[DFT (PBEsol)] Bi4SeTe5, sheet: a = 4.294 Å, lattice constant b = 7.440 Å, thickness d from the bottommost to the topmost atom = 7.503 Å
[r2SCAN meta-GGA] trigonal ZnMgO2 (P3m1, No. 156): a = 2.998 Å, c-axis length = 14.65 Å
[DFT (PBEsol)] orthorhombic Al3Hf4 (Cmmm, No. 65), Al-site Zn (Zn_Al), substituted fraction x = 1/12: a = 5.308 Å, lattice constant b = 9.170 Å, c-axis length = 5.337 Å, average nearest-neighbor distance at the 12-coordinate dopant site = 2.894 Å, relative change in mean atomic volume = -0.556 %
[DFT (PBEsol)] orthorhombic GaSc4Y3N8 (Pmmm, No. 47): a = 3.264 Å, lattice constant b = 6.493 Å, c-axis length = 9.225 Å
[DFT (PBE)] trigonal Al2LaGe2 (P-3m1, No. 164), Ge-site Sb (Sb_Ge), substituted fraction x = 1/12: a = 4.389 Å, c-axis length = 6.980 Å, average nearest-neighbor distance at the 4-coordinate dopant site = 2.767 Å, relative change in mean atomic volume = 1.925 %
[DFT (PBEsol)] tetragonal CaSrH4 (P4/mmm, No. 123): a = 3.943 Å, c-axis length = 5.604 Å
[DFT (PBEsol)] rhombohedral TaScC2 (R-3m, No. 166): a = 3.173 Å, c-axis length = 15.78 Å
[DFT (PBEsol)] tetragonal Ca3BN3 (P4/mmm, No. 123): a = 3.521 Å, c-axis length = 8.063 Å; vs measured: a = 3.549, c = 8.214 Å (diffraction)
[DFT (PBE)] face-centered cubic elemental cadmium: a = 4.512 Å, crystallographic density D_x = 8.127 g/cm^3, average nearest-neighbor distance = 3.191 Å, shortest interatomic distance = 3.191 Å; vs measured: Cd (P63/mmc): density 8.69 g/cm³ (298 K)
[PBE+D3(BJ)] MoSeTe (P21/m): a = 6.290 Å, lattice constant b = 3.284 Å, c-axis length = 13.15 Å, crystallographic density D_x = 7.497 g/cm^3, average nearest-neighbor distance = 2.603 Å, ∠(a, c) of the conventional cell = 99.32 degrees
[DFT (PBEsol)] rhombohedral Sn2GeSi5 (R3m, No. 160): a = 4.057 Å, c-axis length = 39.90 Å
[r2SCAN meta-GGA] V2CN (P4/mmm), W substituting for V (next to 4 C and 2 N), 1 in 16: a = 2.928 Å, c-axis length = 4.151 Å, average nearest-neighbor distance at the 6-coordinate dopant site = 2.104 Å, relative change in mean atomic volume = 1.367 %
[DFT (PBEsol)] Zn5S2Se2Te (Imm2): a = 3.977 Å, lattice constant b = 3.978 Å, c-axis length = 27.90 Å, crystallographic density D_x = 5.091 g/cm^3, average nearest-neighbor distance = 2.409 Å, shortest interatomic distance = 2.352 Å
[r2SCAN meta-GGA] monoclinic Zr2CN (Pm, No. 6): a = 5.514 Å, lattice constant b = 3.246 Å, c-axis length = 11.24 Å, ∠(a, c) of the conventional cell = 90.05 degrees
[r2SCAN meta-GGA] L12 InAg3, Ag-site Cu (Cu_Ag), substituted fraction x = 1/24: a = 4.172 Å, average nearest-neighbor distance at the 12-coordinate dopant site = 2.906 Å, relative change in mean atomic volume = -0.967 %
[DFT (PBE)] zinc-blende GaP (F-43m): a = 5.504 Å, crystallographic density D_x = 4.012 g/cm^3, average nearest-neighbor distance = 2.383 Å, avg. distance from P to its 4 NNs = 2.383 Å; vs measured: a = 5.449 Å (zincblende), density 4.13 g/cm³ (theoretical density)
[DFT (PBE)] tetragonal Al4Sr (I4/mmm, No. 139), Sr-site Zr (Zr_Sr), substituted fraction x = 1/5: a = 4.364 Å, c-axis length = 11.30 Å, average nearest-neighbor distance at the 16-coordinate dopant site = 3.422 Å, relative change in mean atomic volume = -4.059 %
[DFT (PBE)] monoclinic ZnMg2O3 (C2/m, No. 12): a = 5.245 Å, lattice constant b = 9.078 Å, c-axis length = 5.235 Å
[DFT (PBEsol)] trigonal Nb2Hf (P-3m1, No. 164), Hf-site Mn (Mn_Hf), x_Mn = 16.7%: a = 4.652 Å, c-axis length = 5.800 Å, average nearest-neighbor distance at the 14-coordinate dopant site = 2.981 Å, relative change in mean atomic volume = -2.861 %
[DFT (PBE)] triclinic Al2AsSb (P1, No. 1), As-site S (S_As) (site 3 of 3), substituted fraction x = 1/6: a = 4.246 Å, lattice constant b = 7.337 Å, c-axis length = 11.11 Å, average nearest-neighbor distance at the 4-coordinate dopant site = 2.553 Å, relative change in mean atomic volume = -0.076 %
[DFT (PBEsol)] LiNbO3-type lithium metatantalate: a = 5.140 Å, c-axis length = 13.77 Å; vs measured: a = 5.159, c = 13.76 Å (rhombohedral)
[DFT (PBEsol)] HfSnO4 (P-421m), In substituting for Hf, 1 in 4: a = 4.818 Å, c-axis length = 6.460 Å, average nearest-neighbor distance at the 6-coordinate dopant site = 2.151 Å, relative change in mean atomic volume = 1.090 %
[DFT (PBEsol)] rhombohedral SnPb4Se5 (R-3m, No. 166): a = 4.291 Å, c-axis length = 52.59 Å, crystallographic density D_x = 7.973 g/cm^3, average nearest-neighbor distance = 3.028 Å, shortest interatomic distance = 2.987 Å
[DFT (PBE)] MgHfSi2O7 (C2): a = 6.579 Å, lattice constant b = 8.512 Å, c-axis length = 4.761 Å
[DFT (PBE)] monoclinic AlCuSiSe4 (C2, No. 5), Cu-site Mg (Mg_Cu), substituted fraction x = 1/6: a = 7.816 Å, lattice constant b = 10.72 Å, c-axis length = 8.169 Å, average nearest-neighbor distance at the 4-coordinate dopant site = 2.572 Å, relative change in mean atomic volume = 1.756 %
[DFT (PBE)] orthorhombic calcium dicarbide (CaC2) (Cmcm, No. 63): a = 3.757 Å, lattice constant b = 8.757 Å, c-axis length = 4.765 Å, crystallographic density D_x = 2.716 g/cm^3, average nearest-neighbor distance = 1.809 Å, shortest interatomic distance = 1.399 Å; vs measured: CaC2 (I4/mmm): density 2.22 g/cm³ (specific gravity)
[DFT (PBEsol)] tetragonal NiCaGeH (P4/nmm, No. 129), Ge-site Ga (Ga_Ge), x_Ga = 12.5%: a = 3.939 Å, c-axis length = 7.600 Å, average nearest-neighbor distance at the 4-coordinate dopant site = 2.353 Å, relative change in mean atomic volume = 0.095 %
[DFT-LDA] Sc5AlN6 (C2/m), Hf substituting for Sc (site 1 of 3), 1 in 15: a = 10.25 Å, lattice constant b = 3.095 Å, c-axis length = 8.780 Å, average nearest-neighbor distance at the 6-coordinate dopant site = 2.180 Å, relative change in mean atomic volume = -0.022 %
[DFT (PBE)] α-manganous sulfide (remark: not the ground state): a = 5.107 Å, crystallographic density D_x = 4.337 g/cm^3, average nearest-neighbor distance = 2.554 Å, shortest interatomic distance = 2.554 Å; vs measured: a = 5.223 Å (rock salt, 298 K, X-ray diffraction), density 4 g/cm³ (green form)
[rev-vdW-DF2] trigonal Mo2S3Se (P3m1, No. 156), Mo-site Cr (Cr_Mo) (next to 3 S and 3 Se), x_Cr = 12.5% (remark: doubtful): a = 3.187 Å, c-axis length = 12.47 Å, average nearest-neighbor distance at the 6-coordinate dopant site = 2.390 Å, relative change in mean atomic volume = -1.105 %
[DFT (PBEsol)] vacancy-ordered double perovskite Rb2PtCl6 (Fm-3m): a = 9.884 Å; vs measured: a = 9.9 Å (K2PtCl6 type (J1_1))
[DFT (PBEsol)] orthorhombic AuLa (Cmcm, No. 63): a = 3.931 Å, lattice constant b = 11.36 Å, c-axis length = 4.757 Å, crystallographic density D_x = 10.50 g/cm^3, average nearest-neighbor distance = 3.106 Å, shortest interatomic distance = 3.074 Å; vs measured: a = 3.95, b = 11.2, c = 4.78 Å (on the paper's own axes)